wurtzite ZnSe (10-10) (t_film = 3.5 Å) was studied in GGA-PBE, where its E_vac − E_VBM equals 5.76 eV. As measured, ZnSe (phase not stated) has an ionisation energy of 6.82 eV (photothreshold).
rhombohedral SnGe (0001) (R-3m) (7.2 Å thick hydrogen-passivated film) was studied in GGA-PBE, where its E_vac − E_VBM equals 4.66 eV.
A two-dimensional (2D) nanosheet of monoclinic W₂Se₃S (Cm) (1-layer) was studied in DFT-LDA (remark: doubtful), where its E_vac − E_VBM equals 5.36 eV.
Within PBE+D3(BJ), a two-dimensional (2D) nanosheet of 1T-SnSe₂ (P-3m1) (1-layer) is found to have an E_vac − E_VBM of 5.96 eV.
Within HSE06@PBE, a two-dimensional (2D) nanosheet of monoclinic SnPt₂S₂Se₄ (C2) (2-layer) is found to have an E_vac − E_VBM of 6.26 eV.
Within rSCAN, zinc-blende MgTe (110) (t_film = 6.9 Å) is found to have an E_vac − E_VBM of 5.98 eV.
A two-dimensional (2D) nanosheet of Bi₄Te₅S was studied in HSE06 hybrid DFT (remark: doubtful), where its E_vac − E_VBM equals 5.79 eV.
Within HSE06@PBE, a two-dimensional (2D) nanosheet of trigonal Ga₂TeSe (P3m1) (1-layer) (remark: doubtful) is found to have an E_vac − E_VBM of 5.81 eV.
Within PBE0@PBE, a sheet of Sb2SeTe2 (R3m) (1 layer) (remark: doubtful) is found to have an E_vac − E_VBM of 5.29 eV.
Within PBEsol+D3(BJ), a slab cut parallel to the (10-10) plane of InGaAlAs₃ (about 7 Å thick, orientation given in the ordered crystal's axes, with antimony in place of the outermost arsenic) is found to have an E_vac − E_VBM of 4.06 eV.
Within HSE06@PBE, α-quartz SiO₂ (0001) (P3₁21) (t_film = 7.3 Å) is found to have an E_vac − E_VBM of 9.88 eV. Experiment gives SiO2 (amorphous) an ionisation energy of 9.4 eV.
orthorhombic SrCu₂O₃ (100) (Cmmm) (t_film = 3.9 Å) was studied in WC, where its E_vac − E_VBM equals 4.50 eV.
Within vdW-DF-cx, a sheet of 3R-WS2 (R3m) (1 layer) is found to have an E_vac − E_VBM of 5.80 eV. In experiments on WS2 (R3m), the ionisation energy is 5.74 eV (film, 1 layer).
Within DFT-LDA, a two-dimensional (2D) nanosheet of rhombohedral WSSe (R3m) (1-layer) (remark: doubtful) is found to have an E_vac − E_VBM of 6.03 eV.
Within GGA-PBE, trigonal Al₃P₂As (11-20) (P3m1) (t_film = 3.9 Å) is found to have an E_vac − E_VBM of 5.88 eV.
rhombohedral ScInO₃ (10-11) (R-3) (t_film = 13.2 Å) was studied in DFT-LDA, where its E_vac − E_VBM equals 6.41 eV.